| Formula | Space group | Case | observed | Method | Remark | Result |
|---|---|---|---|---|---|---|
| Sc4Ga3Ge | Pmm2 | - | - | r²SCAN | - | unit-cell edge length a 3.824 Å; lattice parameter b 4.061 Å; length of lattice vector c 10.14 Å |
| Sc10Sb5As3Se2 | Pm | - | - | HSE06 | - | volume per atom 22.8 Å³/atom |
| BaCaSnSb2 | C2 | - | - | PET-MAD-S 1.6 (machine-learned potential) | - | volume per atom 33.1 Å³/atom |
| WMo5N3 | P3m1 | - | - | OFR2 | - | D(E) averaged from about 0.4 eV below to about 0.4 eV above EF 0.578 states/eV per atom |
| HfZrIrCo | F-43m | - | - | SevenNet-l3i5 (machine-learned potential) | not the ground state | volume per atom 17.2 Å³/atom |
| Ga2AlN3 | Cc | - | Ga2AlN3 (alloy, P63mc): band gap 4.09 eV (film, photoluminescence peak) | HSE06 | - | theoretical largest energy gap near the Fermi level 4.001 eV; theoretical E_LUMO − E_HOMO 4.001 eV |
| Heusler ZrCo2Al | - | (110) facet, 4.2-Å-thick slab | - | PBEsol+DMFT | - | largest local d moment surviving at long times in the paramagnet 0.168 μ_B; largest unscreened (instantaneous) d-shell local moment 1.413 μ_B; mass enhancement m*/m 1.311 |
| KNaRu2O6 | C2/c | (001) facet, 13.7-Å-thick slab | - | r²SCAN | not the ground state; doubtful | specific surface energy 0.41 J/m^2 |
| InAl4AsSb4 | R3m | (11-20) facet, 4.3-Å-thick slab | - | HSE06 | - | electron affinity χ 3.50 eV |
| Sc2BiO2 | I4/mmm | - | - | PBEsol | - | D(E) averaged from about 0.4 eV below to about 0.4 eV above EF 0.127 states/eV per atom |
| Sc3AgRh2Ge3 | Amm2 | - | - | optB86b-vdW | doubtful: it includes the strain energy of another functional's geometry | mixing energy relative to ScRhGe and ScAgGe in the P-62m structure 27.57 meV per atom |
| YPd3Au4 | I4/mmm | (100) surface, 4.1 Å film | - | r²SCAN | - | specific surface energy 1.26 J/m^2 |
| Y4GeBi2Te | P2/m | Te-site Sb, 1 out of 4 | - | PET-MAD-S 1.6 (machine-learned potential) | - | substitutional energy 0.81 eV |
| Ruddlesden-Popper Ba2ZrO4 | I4/mmm | O-site As (next to 2 Zr), 1 out of 20 | - | HSEsol | - | total spin magnetic moment of the cell 1 μ_B; maximum local spin moment 0.467 μ_B |
| In4SbTe3 | I4/mmm | (100) facet, 9.2-Å-thick slab | - | r²SCAN | - | work function φ 4.38 eV |
| Sr6Ga5N | R-3c | Ga-site In (3-fold site), 1 out of 10 | - | vdW-DF2 | - | D(E) averaged from about 0.4 eV below to about 0.4 eV above EF 0.431 states/eV per atom |
| Mg2NiIn8 | P4/mmm | neutral B interstitial, supercell size: 33 atoms | - | LDA | - | D(E) averaged from about 0.4 eV below to about 0.4 eV above EF 0.423 states/eV per atom |
| Sr3Mg2As4 | C2/m | - | - | TPSS | doubtful: it includes the strain energy of another functional's geometry | enthalpy of formation -1.06 eV per atom |
| SrRhCoSi2 | I-4m2 | Sn substituting for Si, 1 in 10 | - | vdW-DF3-opt2 | - | D(E) averaged from about 0.4 eV below to about 0.4 eV above EF 0.465 states/eV per atom |
| Mg4Pt5Al | P4/mmm | (101) surface, 8.6 Å film | - | HSE06 | - | D(E) averaged from about 0.2 eV below to about 0.2 eV above EF 0.240 states/eV per atom |
| Y8CSe3S4 | R-3m | neutral Y vacancy (next to 3 S and 3 Se), 32-atom cell, from the pure elements | - | r²SCAN | - | formation energy E_f 1.15 eV |
| Y7Ga3N2 | P2/m | Ga-site Si (12-fold site), 1 out of 6 | - | r2SCAN+SOC | - | D(E) averaged from about 0.4 eV below to about 0.4 eV above EF 0.423 states/eV per atom |
| Ca3Co4Ga2 | C2/m | (010) facet, 8.2-Å-thick slab | - | HSE06 | - | theoretical energy band gap 0.00 eV |
| ScHfZn2 | P4/mmm | - | - | PBEsol | - | Debye temperature ΘD from the average sound velocity 302.7 K |